Calculated properties

crystal  space group  system  theory  result  lab value
ordered MoS$_{0.5}$Se$_{1.5}$  -  two-dimensional (2D) nanosheet  CHGNet 0.3.0 (machine-learned potential)  lowest zone-center optical phonon frequency (negative if imaginary) 104.2 cm⁻¹  -
ZrGeSi$_{4}$N$_{8}$  R3m  -  PET-MAD-S 1.6 (machine-learned potential)  lowest zone-center optical phonon frequency (negative if imaginary) 113.9 cm⁻¹  -
hcp Cu  P63/mmc  +1.2% biaxial strain in the (11-20) plane  DFT (PBEsol)  lowest zone-center optical phonon frequency (negative if imaginary) 101.5 cm⁻¹  -
In6Se  R-3m  -  MACE-MPA-0 (machine-learned potential)  lowest zone-center optical phonon frequency (negative if imaginary) 12.27 cm⁻¹  -
Nb$_{4}$CN$_{3}$  Cmmm  -  SevenNet-0 (machine-learned potential)  lowest zone-center optical phonon frequency (negative if imaginary) -134.8 cm⁻¹  -
ScInSTe$_{2}$  -  two-dimensional (2D) nanosheet  DFT-LDA  lowest zone-center optical phonon frequency (negative if imaginary) 23.34 cm⁻¹  -
hafnium vanadium nitride Hf$_{2}$VN$_{3}$  P-3m1  -  PET-MAD-S 1.6 (machine-learned potential)  lowest zone-center optical phonon frequency (negative if imaginary) 99.64 cm⁻¹  -
AlScInLaO$_{6}$  I-4  -  SevenNet-l3i5 (machine-learned potential)  lowest zone-center optical phonon frequency (negative if imaginary) -190.6 cm⁻¹  -
intermetallic Pt$_{2}$AgZn  Pmmm  ε$_{biax}$ = +1% in the (100) plane  PET-MAD-S 1.6 (machine-learned potential)  lowest zone-center optical phonon frequency (negative if imaginary) 69.92 cm⁻¹  -
intermetallic TiNi$_{2}$Al  Fm-3m  -  PW91  lowest zone-center optical phonon frequency (negative if imaginary) 109.5 cm⁻¹  -
zirconium platinum silicide ZrPtSi  F-43m  -1.5% biaxial strain in (001), no Poisson relaxation  DFT (PBE)  lowest zone-center optical phonon frequency (negative if imaginary) 216.9 cm⁻¹  -
MoWS$_{2}$Se$_{2}$  P3m1  ε$_{biax}$ = +1% in the (0001) plane  GFN1-xTB (tight binding)  lowest zone-center optical phonon frequency (negative if imaginary) 13.25 cm⁻¹  -
potassium tantalum oxide KTaO$_{3}$  R-3  -  PET-MAD-S 1.6+D3(BJ) (machine-learned potential)  lowest zone-center optical phonon frequency (negative if imaginary) 85.74 cm⁻¹  -
Cu8S5Se3  P3m1  -  PET-OMat-S (machine-learned potential)  lowest zone-center optical phonon frequency (negative if imaginary) 19.76 cm⁻¹  -
yttrium aluminum nitride YAlN$_{2}$  P4/mmm  same cell size and shape as ScAlN$_{2}$  DFT (PBEsol)  lowest zone-center optical phonon frequency (negative if imaginary) -383.6 cm⁻¹  -
NiCuAl6  P-6m2  -  PET-OMat-S (machine-learned potential)  lowest zone-center optical phonon frequency (negative if imaginary) -105.4 cm⁻¹  -
WGeSi  C2/m  -  PET-OMAD-S (machine-learned potential)  lowest zone-center optical phonon frequency (negative if imaginary) 109.9 cm⁻¹  -
sodium bismuth titanium oxide NaBiTi$_{2}$O$_{6}$  R3  -  DFT (PBEsol)  lowest zone-center optical phonon frequency (negative if imaginary) 104.3 cm⁻¹; direction-averaged optical dielectric constant 6.741; polarization-averaged long-wavelength refractive index 2.596; birefringence Δn (n$_{e}$ − n$_{o}$) -0.210  Na0.5Bi0.5TiO3 (alloy, R3c): refractive index = 2.346 (film, at 2066 nm, ellipsometry)
ordered Sn$_{0.25}$Si$_{0.75}$  P-4m2  +3% biaxial strain in (001), no Poisson relaxation  DFT (PBE)  lowest zone-center optical phonon frequency (negative if imaginary) 106.2 cm⁻¹  -
ordered Hf$_{0.5}$Zr$_{0.5}$N  P-6m2  -  PET-OMat-S (machine-learned potential)  lowest zone-center optical phonon frequency (negative if imaginary) 145.1 cm⁻¹  -
indium gallium scandium nitride InGaSc$_{2}$N$_{4}$  P3m1  -  DFT (r2SCAN)  lowest zone-center optical phonon frequency (negative if imaginary) 78.20 cm⁻¹  -
Pd3CuSn4  P-3m1  on the lattice of Au3CuSn4  PET-OMat-S (machine-learned potential)  lowest zone-center optical phonon frequency (negative if imaginary) 36.94 cm⁻¹  -
AlB2-type VB2  P6/mmm  -1% biaxial strain in the (0001) plane  BLYP  lowest zone-center optical phonon frequency (negative if imaginary) 422.9 cm⁻¹  -
AsCl2NaSr2  P-6m2  -  DFT (PBEsol)  lowest zone-center optical phonon frequency (negative if imaginary) 43.26 cm⁻¹  -